DFT results

Formula, Space group, System, Theory, Remark, Result, expt.
C₇H₈N₄S, P2₁, P = 2 GPa, rVV10, -, hole effective mass (harmonic mean over directions) 2.368 mₑ, -
silver titanium tin sulfide (AgTiSnS₄), Imma, -, v2-sregTM, -, density of states within about 0.4 eV of the Fermi energy 0.324 states/eV per atom, -
C₄H₃RuO₄P, Cc, -, HSE06+D3, -, ρ_calc 2.124 g/cc; mean distance to the closest neighbouring atom 1.285 angstrom; lattice parameter a 12.13 angstrom; unit-cell parameter b 7.113 angstrom; unit-cell edge length c 9.369 angstrom; conventional unit-cell parameter β 107.1 degrees, -
cubic perovskite RbCaH₃, -, "+2.4% (001) biaxial strain, out-of-plane dimension fixed", HSE03, -, calculated band-gap energy 4.20 eV, -
V₃PdCu intermetallic, I4mm, -, MS1, -, density of states within about 0.2 eV of the Fermi energy 0.805 states/eV per atom, -
calcium magnesium arsenide (CaMg₅As₄), P3̄m1, (0001)-plane biaxial strain: +2%, DFT (PBEsol), -, "hole effective mass (harmonic mean over directions) 0.176 mₑ; strain energy 6.568 meV atom⁻¹; average in-plane normal stress (+ tensile, − compressive) 2.334 GPa", -
CAl₄I₆O, R3m, -, r2SCAN+D3(BJ), -, calculated lowest direct bandgap 2.057 eV, -
AgPbOBr, P4/nmm, at 3 GPa, mTASK, -, calculated band-gap energy 1.72 eV, -
Ge₃Te₄, R3̄m, P = 4 GPa, r2SCAN+rVV10, -, density of states within about 0.2 eV of the Fermi energy 0.467 states/eV per atom, -
Ni₂AgCu₅ intermetallic, C2/m, (010)-plane biaxial strain: -2%, DFT (PBEsol), "doubtful: the average over energy may be far from the value at the Fermi level itself, and can even change the other way", density of states within about 0.2 eV of the Fermi energy 0.546 states/eV per atom, -
vanadium copper nitride (V₃CuN), Pm3̄m, -, PET-OMat-S (machine-learned potential), without LO-TO splitting, maximum zone-center phonon frequency (no LO-TO splitting) 757 cm-1, -
Hg₂ZnSe₂Te, I4̄m2, -, Stillinger-Weber (force field), -, bulk elastic modulus 51 GPa, -
perovskite YScO₃, -, "under uniaxial strain of -3% in the [001] direction, other dimensions fixed", evGW0@r2SCAN, -, calculated band-gap energy 7.25 eV, "YScO3 (phase not stated): band gap 5.8 eV (film, co-sputtered on Ge)"
FeCo₂Sn intermetallic, P4/mmm, (001)-plane biaxial strain: -0.8%, DFT-LDA, -, density of states within about 0.2 eV of the Fermi energy 1.057 states/eV per atom; Fermi-surface average of vF 2.195 10⁵ m/s; DOS spin polarization near EF -63.07 %; maximum site-projected spin moment 2.783 Bohr magnetons, -
palladium cadmium antimonide (Pd₆CdSb), P4/mmm, same cell size and shape as Pd₆InSb, r2SCAN meta-GGA, -, calculated band-gap energy 0.00 eV, -
Ga₃B₃As₄Sb₂, P3m1, -, MACE-MPA-0 (machine-learned potential), -, average volume per atom 20.1 Å3/atom, -
tantalum carbide (Ta₆C), P3̄1m, -, r2SCAN meta-GGA, -, average volume per atom 16.7 Å3/atom, -
strontium rhodium silver fluoride (SrRhAg₂F₈), I4̄m2, P = 6 GPa, r2SCAN meta-GGA, -, ΔV/V -5.612 %, -
cesium samarium oxide (CsSmO₂), R3̄m, -, r2SCAN meta-GGA, -, total magnetic moment per atom 1.25 μ_B/atom, -
beryllium cadmium mercury telluride (Be₆CdHgTe₈), F4̄3m, -, DFT (PBEsol), -, hole effective mass (harmonic mean over directions) 0.273 mₑ; shear modulus (VRH average) 28.33 GPa; Hill Young's modulus EH 72.52 GPa; elastic stiffness constant C11 82.46 GPa; elastic stiffness constant C12 41.26 GPa, -
barium copper bismuth sulfide (BaCuBiS₃), P2₁/m, -0.75% [010] uniaxial strain, r2SCAN meta-GGA, doubtful, me* 0.54 mₑ, -
Mo₂CoAl₃ intermetallic, R3̄m, -, SevenNet-l3i5 (machine-learned potential), -, shear modulus (VRH average) 85.62 GPa; Hill Young's modulus EH 228.5 GPa; elastic stiffness constant C11 324.8 GPa; elastic stiffness constant C12 187.3 GPa; elastic stiffness constant C13 159.7 GPa; elastic stiffness constant C33 408.0 GPa, -
C₆H₂Ga₂Cl₂O₄, P1̄, -, rVV10, -, ΔEf -0.72 eV/atom, -
AlMoIrRh intermetallic, Pmmm, -, HSE06 hybrid DFT, -, average volume per atom 14.3 Å3/atom, -
AsTe, Fm3̄m, -0.5% [001] uniaxial strain, r2SCAN meta-GGA, -, ρ_calc 6.559 g/cc; mean distance to the closest neighbouring atom 2.937 angstrom; d_min(As–first shell) 2.937 angstrom; maximum first-shell As–neighbour separation r_max 2.955 angstrom; strain averaged over the two transverse directions 0.093 %, -
RuCoNiCu₂Al₅, Amm2, -2.4% [001] uniaxial strain, DFT (PBEsol), -, lattice parameter a 3.019 angstrom; unit-cell parameter b 4.069 angstrom; unit-cell edge length c 19.93 angstrom; ρ_calc 6.521 g/cc; mean distance to the closest neighbouring atom 2.480 angstrom; d_min(Co–first shell) 2.424 angstrom, -
Na₃LiB₄C₄, P6̄m2, -, HSE03, -, calculated lowest direct bandgap 1.606 eV, -
Ta₈Ni intermetallic, I4/mmm, -, MACE-MPA-0 (machine-learned potential), -, average volume per atom 17.4 Å3/atom, -
copper zinc lead selenide (Cu₂ZnPbSe₄), I4̄2m, -, DFT-LDA, doubtful: it includes the strain energy of another functional's geometry, ΔEf -0.28 eV/atom, -
Co₃Ni intermetallic, R3̄m, (0001)-plane biaxial strain: -1.5%, MEAM (force field), -, average volume per atom 10.8 Å3/atom, -
CrAl intermetallic, Fd3̄m, (110)-plane biaxial strain: +1.5%, PET-OMat-S (machine-learned potential), -, "strain energy 4.700 meV atom⁻¹; average in-plane normal stress (+ tensile, − compressive) 3.721 GPa", -
C₁₆H₂₈N₂O₂Zn, C2, -, BEEF-vdW, doubtful: the cell isn't fully relaxed, average volume per atom 9.4 Å3/atom, "volume 8.84 Å³/atom (110 K, diffraction)"